HfRu2NiSi4 (Pm, monoclinic) by GGA-PBEsol -> volume 14.1 Å³ per atom
BaCuP (P63/mmc) by vdW-DF -> volume 25.2 Å³ per atom
α-quartz germania, +2% isotropic strain within the (0001) plane by GGA-PBEsol -> volume 14.0 Å³ per atom [lab value: unstrained GeO2 (P3121): volume = 13.54 Å³/atom (298 K, diffraction)]
TiGeO4 (P21/c), -3% uniaxial strain along [100] by GGA-PBEsol -> volume 9.8 Å³ per atom
Al4C2Si (R3m, rhombohedral) by PET-MAD-S 1.6 (machine-learned potential) -> volume 13.7 Å³ per atom
Ba2ZrRuO6 (Fm-3m), -3% biaxial strain in the (001) plane by GGA-PBE -> volume 13.5 Å³ per atom
GaAl (R-3m, rhombohedral), +3% isotropic strain within the (10-10) plane by GGA-PBEsol -> volume 16.8 Å³ per atom
TaTiN2 (P-6) by GGA-PBEsol -> volume 10.7 Å³ per atom
W2MoSi6 (C2/m, monoclinic), +1.2% [001] uniaxial strain by GGA-PBE -> volume 13.8 Å³ per atom
SnSSe (P3m1, trigonal), P3m1-ordered, unlike-pair fraction 20% by PET-OMat-S+D3(BJ) (machine-learned potential) -> volume 24.1 Å³ per atom
CsTlBrF2 (Imm2, orthorhombic), -1% [001] uniaxial strain by MACE-MPA-0+D3(BJ) (machine-learned potential) -> volume 27.7 Å³ per atom
Sn2Ge3 (Cm, monoclinic), +0.75% isotropic strain within the (001) plane by PET-MAD-S 1.6 (machine-learned potential) -> volume 28.0 Å³ per atom
PtAuSn8 (C222) by PET-OMAD-S (machine-learned potential) -> volume 24.1 Å³ per atom
Zn3SeTe2 (P3m1) by rSCAN -> volume 26.4 Å³ per atom
Na3As-type sodium antimonide, +0.75% isotropic strain within the (0001) plane by r²SCAN -> volume 29.5 Å³ per atom [lab value: unstrained Na3Sb (P63/mmc): volume = 29.48 Å³/atom (diffraction)]
InAl2N3 (Immm, orthorhombic) by SevenNet-l3i5 (machine-learned potential) -> volume 10.1 Å³ per atom
tetragonal PbTiO3 (P4mm), -0.8% uniaxial strain along [001] by PET-OMat-S (machine-learned potential) -> volume 14.0 Å³ per atom [lab value: unstrained PbTiO3 (P4mm): volume = 12.63 Å³/atom (diffraction)]
TlTaS3 (Pnma, orthorhombic), +0.75% [100] uniaxial strain by PET-OMat-S (machine-learned potential) -> volume 24.7 Å³ per atom [lab value: unstrained TlTaS3 (Pnma): volume = 22.97 Å³/atom (diffraction)]
Nb6BiSb (Pm-3, cubic) by PET-OMAD-S (machine-learned potential) -> volume 18.3 Å³ per atom
LiScO2 (Pnma) by SevenNet-0 (machine-learned potential) -> volume 12.0 Å³ per atom
w-boron nitride, -0.8% [11-20] uniaxial strain by PET-OMAD-S (machine-learned potential) -> volume 5.8 Å³ per atom [lab value: unstrained BN (F-43m): volume = 5.91 Å³/atom (diffraction)]
CuBi (P63/mmc) by DFT-LDA -> volume 20.2 Å³ per atom
hexagonal lithium iodate, +3% [0001] uniaxial strain by GGA-PBEsol -> volume 13.1 Å³ per atom [lab value: unstrained LiIO3 (P63): volume = 13.44 Å³/atom (diffraction)]
SnGeSi6 (Amm2, orthorhombic), +0.8% [010] uniaxial strain by PET-MAD-S 1.6 (machine-learned potential) -> volume 22.2 Å³ per atom